Experiment gives VMoO5 (P4/n) an ordered moment of 0.41 μB (for V, 2 K, neutron powder diffraction). Calculations on VMoO5 [P4/n] with optB86b-vdW yield a spin moment of vanadium of 0.49 Bohr magnetons.

Calculations on V5Ge3 [I4/mcm] with optB86b-vdW yield a spin moment of vanadium of 0.00 Bohr magnetons.

In experiments on VOCl (Pmmn), the ordered moment is 1.3 μB (for V, 2 K, neutron powder diffraction). Calculations on VOCl [Pmmn] with r2SCAN0 yield a spin moment of vanadium of 1.54 Bohr magnetons.

Calculations on lacunar spinel GaV4Se8 [F-43m] with revPBE yield a spin moment of vanadium of 1.20 Bohr magnetons.

With vdW-DF3-opt2, we obtain for V5Si3 [I4/mcm] a spin moment of vanadium of 0.00 Bohr magnetons.

Calculations on α-VIr [Cmmm] with RPBE yield a spin moment of vanadium of 0.00 Bohr magnetons.

With AM05, we obtain for Magnéli phase V4O7 a spin moment of vanadium of 0.41 Bohr magnetons.

With r2SCAN with its own U and V, we obtain for rock salt VO (lattice parameters and atomic positions from r2SCAN+U) a spin moment of vanadium of 2.30 Bohr magnetons.

With optB88-vdW, we obtain for VCl3 [R-3] a spin moment of vanadium of 1.71 Bohr magnetons.

Calculations on VAu2 [Cmcm] with HSE06+D3 yield a spin moment of vanadium of 2.31 Bohr magnetons.

Calculations on VCo3 [P6_3/mmc] with rVV10 yield a spin moment of vanadium of 0.00 Bohr magnetons and a spin moment of cobalt of 0.00 Bohr magnetons.

Calculations on Rh2VSn [I4/mmm] with r²SCAN yield a spin moment of vanadium of 1.69 Bohr magnetons.

Experiment gives GaV4S8 (rhombohedral lacunar spinel, R3m) an ordered moment of 0.22 μB (for V, 1.5 K, powder neutron diffraction). With rev-vdW-DF2, we obtain for lacunar spinel GaV4S8 [F-43m] a spin moment of vanadium of 0.18 Bohr magnetons.

Calculations on full-Heusler Ru2VSi with SCAN yield a spin moment of vanadium of 0.90 Bohr magnetons.

With PBE+D3, we obtain for A15 V3Ga a spin moment of vanadium of 0.11 Bohr magnetons.

With BEEF-vdW, we obtain for KV4O10 [Cmcm] a spin moment of vanadium of 0.20 Bohr magnetons.

Calculations on C15 HfV2 [Fd-3m] with revPBE yield a spin moment of vanadium of 0.24 Bohr magnetons.

With AM05, we obtain for bcc V a spin moment of vanadium of 0.00 Bohr magnetons.

Calculations on 1T-VSe2 [P-3m1] with MS2 yield a spin moment of vanadium of 1.24 Bohr magnetons.

With revTPSS, we obtain for calcite-type VBO3 [R-3c] a spin moment of vanadium of 1.56 Bohr magnetons.

With BEEF-vdW, we obtain for L21 Ru2VGe a spin moment of vanadium of 1.00 Bohr magnetons.

With revPBE+D3, we obtain for A15 V3Sn a spin moment of vanadium of 0.00 Bohr magnetons.

Calculations on α′-NaV2O5 with GGA-PBEsol yield a spin moment of vanadium of 0.28 Bohr magnetons.

With revPBE, we obtain for L21 Ni2VSn a spin moment of vanadium of 1.29 Bohr magnetons.